| Crystal | Symmetry | System | observed | Method | Volume per atom [Å³/atom] |
|---|---|---|---|---|---|
| LiIn2BiI6 | R3, #146 | - | - | PBEsol | 42.8 |
| BaPdZn2Si | I4mm, #107 | - | - | r²SCAN | 20.6 |
| CrAl4 | Im-3m, #229 | - | - | SCAN | 18.0 |
| Au2AsPO8 | C2 | - | - | PBEsol | 15.1 |
| TiPdRhGa | I-4m2, #119 | - | - | r²SCAN+SOC | 14.4 |
| ordered SnSe0.25Te0.75 | R-3m, #166 | - | - | r²SCAN | 31.0 |
| ZrSnO4 | I41/a | - | - | rigid-ion Morse (force field) | 11.3 |
| Nb4B2SnTe | P-6m2, #187 | - | - | PBEsol | 16.2 |
| CaNiCuSi | P6_3mc, #186 | - | - | r²SCAN | 17.2 |
| LaPt5Al2 | I4/mmm, #139 | - | - | PBEsol | 16.3 |
| YScGe2 | Amm2, #38 | - | - | MACE-MPA-0 (machine-learned potential) | 21.3 |
| Sr2Cu2ZnO2Se2 | I4/mmm, #139 | - | - | MACE-MPA-0 (machine-learned potential) | 17.3 |
| Cu2InAlS4 | I-42m | - | - | OFR2 | 19.4 |
| SrMgPdSnGe | C2221 | - | - | HSE06 | 23.1 |
| NbAu | Pmma, #51 | - | - | r²SCAN+SOC | 17.2 |
| BeCu2Cl4 | I-42m, #121 | - | - | GFN1-xTB (tight binding) | 21.5 |
| ScBiO4 | C2/c | - | - | r²SCAN | 12.0 |
| BaSr3Mg2SbAs3 | Cm, #8 | - | - | HSE06 | 31.3 |
| ordered W0.25Mo0.75 | Cmmm, #65 | - | - | r²SCAN | 15.7 |
| Ba2ScSbO6 | Fm-3m, #225 | +2.25% (001) biaxial strain | - | optB88-vdW | 14.8 |
| Au2S | Pn-3m, #224 | at p = 4 GPa | Au2S (Pn-3m) at ambient pressure: volume 21.09 Å³/atom (diffraction) | PBEsol | 22.9 |
| Ge2Si | P-3m1, #164 | -0.75% (0001) biaxial strain | - | PET-MAD-S 1.6 (machine-learned potential) | 21.6 |
| LuLi5F8 | I-4m2, #119 | - | - | r²SCAN | 9.7 |
| Mg2Rh | I4/mcm, #140 | - | - | TPSS | 18.5 |